| compound | space group | system | theory | remark | calculated energy band gap [eV] | observed |
|---|---|---|---|---|---|---|
| monoclinic Cu2SiS3 (010) | - | 11.0 Å thick film | HSE06 hybrid DFT | - | 1.57 | bulk Cu2SiS3 (Cc): band gap 2.56 eV (powder) |
| Al2Ni2PtCo (110) | #99 | 4.0 Å thick film | HSE06 hybrid DFT | - | 0.00 | - |
| Zr5Te4 (001) | #87 | 3.8 Å thick film | DFT-LDA | doubtful: the gap is so narrow that the bands may be crossed or inverted | 0.12 | - |
| Au6Cu5 | Immm | (001) surface, 17.8 Å film | HSE06 hybrid DFT | - | 0.00 | - |
| GeSeTe | #11 | two-dimensional structure, 1-layer | HSE06 hybrid DFT | - | 0.44 | - |
| CaScPt2Al | I-4m2 | (100) surface, 6.2 Å film | HSEsol | - | 0.00 | - |
| FeZr3Hf3Se2 | #157 | - | HSEsol | - | 0.00 | - |
| Co2Si-type SnPd2 (010) | - | 6.5 Å thick film | DFT (PBEsol) | - | 0.00 | bulk SnPd2 (C37, Pnma): band gap 0 eV (a metal, no gap) |
| Tl2SrO2 | #166 | two-dimensional structure, number of layers: 2 | HISS | - | 2.95 | - |
| PdIrTe3 | Cmc21 | - | HSE06 hybrid DFT | - | 0.00 | - |
| In2Pd (100) | #140 | 6.5 Å thick film | BLYP | - | 0.00 | - |
| ZnAgMn (110) | #129 | 3.9 Å thick film | r²SCAN+rVV10 | - | 0.00 | - |
| Cu4As | I4/m | (110) surface, 4.1 Å film | N12 | - | 0.00 | - |
| Ir4Mg | - | (110) surface slab, ≈13-Å-thick layer, film plane {210} in the underlying cubic frame, outermost Ir exchanged for Ru | DFT (PBEsol) | - | 0.00 | - |
| Al4RhIr3 (100) | #139 | 10.6 Å thick film | HSE06 hybrid DFT | - | 0.00 | - |
| Bi2AsSe (10-10) | #166 | 10.6 Å thick film | DFT-LDA | - | 0.00 | - |
| ordered Mg0.2Zn0.8S0.6Te0.4 | #160 | - | DFT (PBEsol) | - | 0.23 | - |
| CrRbI3 (100) | #12 | 6.8 Å thick film | HSE12 | doubtful: the cell's symmetry or starting geometry may have kept it from a lower structure | 1.97 | - |
| CuZn2P2O8 | P-1 | (001) surface, 6.1 Å film | vdW-DF-C09 | - | 0.60 | - |
| Mg3ScAlSiO8 | Cm | - | RS-DDH | - | 6.21 | - |
| NbO2 (001) | #14 | 10.1 Å thick film | vdW-DF3-opt1 | - | 0.43 | bulk NbO2 (I41/a): band gap 0.88 eV |
| ZnLiNaSe2 (110) | #12 | 11.4 Å thick film | HISS | - | 3.22 | - |
| Sn4ZnCu3La2 | #115 | - | r²SCAN-L | - | 0.00 | - |
| Sn3BiLa2O6Br3 | #8 | - | HSE06 hybrid DFT | - | 2.89 | - |